formula; space group; case; expt.; method; result
TaNb2N4; P4/mmm, #123; -; -; DFT-r2SCAN; magnetization M 0.00 μB per atom
K2MgSb; P4/nmm, #129; -; -; DFT-r2SCAN; "minimum plasma frequency over polarization directions 0.03 eV; median-to-maximum ratio of the plasma frequencies along the three principal axes 1; total solar absorptance of a smooth, flat surface 71 %; luminous transmittance in daylight (200 nm film) 21 %; plasmonic quality factor −ε1/ε2 at 555 nm 0.00; reflectance R at λ = 555 nm 16 %"
sphalerite (zinc monosulfide); -; -; formation enthalpy = -203 kJ/mol (zinc blende, 298 K); DFT-r2SCAN; ΔHf -0.98 eV/atom
NaAcS2; R-3m; -; -; r2SCAN+rVV10; "modulus of rigidity (G) 24 GPa; modulus of elasticity 59 GPa"
Zr2BeSi2As2; P-4m2, #115; spin-orbit: if heavy; -; DFT-r2SCAN; r2SCAN square-wire resistivity ρ (w = 8 nm, T = 300 K, any SOC correction included) 65.1 uOhm cm
AgSi4As3; P-43m, #215; -; -; DFT-r2SCAN; "density 4.16 g/cc; E_coh 3.52 eV/atom; density of states at the Fermi energy 0.068 per eV per atom"
CoBe4Al; P-6m2; spin-orbit: if heavy; -; DFT-r2SCAN; r2SCAN square-wire resistivity ρ (w = 8 nm, T = 300 K, any SOC correction included) 74.5 uOhm cm
Zr(TeO3)2; Pa-3, #205; -; -; r2SCAN+rVV10; magnetization M 0.00 μB per atom
Ta4W3Sn; Im-3m; -; -; r2SCAN+rVV10; magnetization M 0.00 μB per atom
CeMo2O8; P-3m1; -; -; r2SCAN+rVV10; "density 4.62 g/cc; energy above the lowest-energy combination of other phases 52 meV atom⁻¹; E_coh 6.06 eV/atom"
MgZrOsSn; F-43m, #216; -; -; DFT-r2SCAN; "modulus of rigidity (G) 54 GPa; modulus of elasticity 144 GPa"
MgZnPI; P-3m1, #164; temperature: 300; -; Boltzmann equation in PET-MAD, on a structure that the potential relaxed and DFT didn't; "average lattice thermal conductivity at room temperature from the Boltzmann transport equation with a machine-learned potential 2.40 W/m-K; κph at room temperature along the most thermally conductive direction, from the BTE using a machine learning potential (MLP) 3.29 W/m-K; smallest eigenvalue of κ_lat (ML potential, phonon BTE, T = 300 K) 0.62 W/m-K; ratio of κL along the most conductive direction to that along the least conductive at room temperature (Boltzmann transport, ML interatomic potential) 5.28; average lattice thermal conductivity without isotope scattering at room temperature from the Boltzmann transport equation with a machine-learned interatomic potential 2.42 W/m-K; phonon ⟨Γ/ω⟩ at room temperature (MLIP, BTE) 4.01 %"
NiV2N3; P63/mcm; -; -; DFT-r2SCAN; cell volume per atom 8.6 Å^3/atom
TiFeB; P-62m, #189; -; -; DFT-r2SCAN; bulk modulus K 258 GPa
BiScTeO6; P212121; -; -; DFT-PBEsol; bulk modulus K 127 GPa
Na4NbO4; I-42m; -; -; DFT-r2SCAN; "polarised reflectance contrast ΔR at 633 nm 13 points; average interband ε2 from 800 to 2500 nm 3.0; average 700–1350 nm optical absorption per particle volume for a small spherical nanoparticle in water 30.4 μm² per μm³; average 400–700 nm optical absorption per particle volume for a small spherical nanoparticle in water 11.4 μm² per μm³"
tungstia (WO3); P31m, #157; -; WO3 (P21/c): density = 7.16 g/cm³ (crystalline, approximate), cohesive energy = 2439.8 kJ/mol (standard enthalpy of atomisation at 298 K); DFT-r2SCAN; "density 6.36 g/cc; energy above the lowest-energy combination of other phases 13 meV atom⁻¹; E_coh 6.42 eV/atom"
KYHf3CN4; R-3m; -; -; DFT-r2SCAN; "modulus of rigidity (G) 100 GPa; modulus of elasticity 247 GPa"
SiB4O8; C2; temperature: 300; -; Boltzmann equation in PET-MAD, on a structure that the potential relaxed and DFT didn't; "relative coherence contribution to the lattice thermal conductivity at room temperature (BTE, machine-learned potential) 0.46 %; MLIP-BTE ratio of four-phonon to total scattering for heat-conducting modes at room temperature 4.2 %; cutoff MFP giving half of the total lattice thermal conductivity at room temperature by the BTE with a machine-learned force field 123.2 nm; lattice thermal conductivity along the a axis at room temperature from the Boltzmann transport equation with a machine learning interatomic potential 65.65 W/m-K; lattice thermal conductivity along the b axis at room temperature from the Boltzmann transport equation with a machine-learning potential 36.30 W/m-K; c-axis κ_lat at room temperature from Boltzmann transport with a machine-learned force field 36.69 W/m-K"
D019 Fe3Sn; -; -; -; phonons alone in PBEsol, with the spins held in order, at 300 K; "ρph(300 K) 21.07 uOhm cm; phonon-limited electron mean free path at room temperature 7.7 nm"
Bi12AlO20; I23; (211) surface; -; DFT-r2SCAN; surface energy σ 0.46 J/m2
CdSnTe2; I-42d, #122; temperature: 300, bands: hse06, doping: 20; -; Boltzmann transport with scattering in proportion to the density of states (r2SCAN's bands fitted to HSE06's, with spin-orbit coupling); "thermoelectric power for 10²⁰ electrons/cm³ at room temperature assuming a relaxation time inversely proportional to the density of states -42 uV/K; Seebeck coefficient α at room temperature for 10²⁰ cm⁻³ hole doping with relaxation time τ ∝ 1/DOS 76 uV/K"
La2MoO6; I41/acd, #142; -; optical gap = 3.65 eV (at an unstated temperature, by reflection spectroscopy, on a powder); DFT-HSE06; computed minimum direct band gap 4.14 eV
ScHfNb4; P-3m1, #164; (10-12) surface; -; DFT-PBEsol; work function φ 3.68 eV